Pb5SnSi2 (I-4, No. 82) by PET-OMAD-S (machine-learned potential) (remark: without LO-TO splitting) => highest zone-center phonon frequency 279 cm-1
CIN (R3m, No. 160), at 3 GPa by HSE06+D3 (remark: without LO-TO splitting) => highest zone-center phonon frequency 2312 cm-1; vs experiment: CIN (R3m) at ambient pressure: highest zone-centre phonon 2172 cm⁻¹ (78 K, Raman)
Ru2LaGeP (I4mm, No. 107), ε_biax = +2% in the (001) plane by SevenNet-0 (machine-learned potential) (remark: without LO-TO splitting) => highest zone-center phonon frequency 319 cm-1
AlWS4 (Cmmm, No. 65), [100]–[001] shear strain: +3.6% by MACE-MPA-0 (machine-learned potential) (remark: without LO-TO splitting) => highest zone-center phonon frequency 417 cm-1
NbLaSr2O6 (R-3, No. 148) by GGA-PBEsol (remark: without LO-TO splitting) => highest zone-center phonon frequency 746 cm-1
In3TeIS (P3m1, No. 156) by GGA-PBEsol (remark: without LO-TO splitting) => highest zone-center phonon frequency 142 cm-1
CdSn (Pm-3m), on the lattice of InSn by r2SCAN meta-GGA (remark: without LO-TO splitting) => highest zone-center phonon frequency 63 cm-1
Pt2Hf3SSe9 (P3m1, No. 156), uniaxial [1-100] strain of -1% by r2SCAN+rVV10 (remark: without LO-TO splitting) => highest zone-center phonon frequency 309 cm-1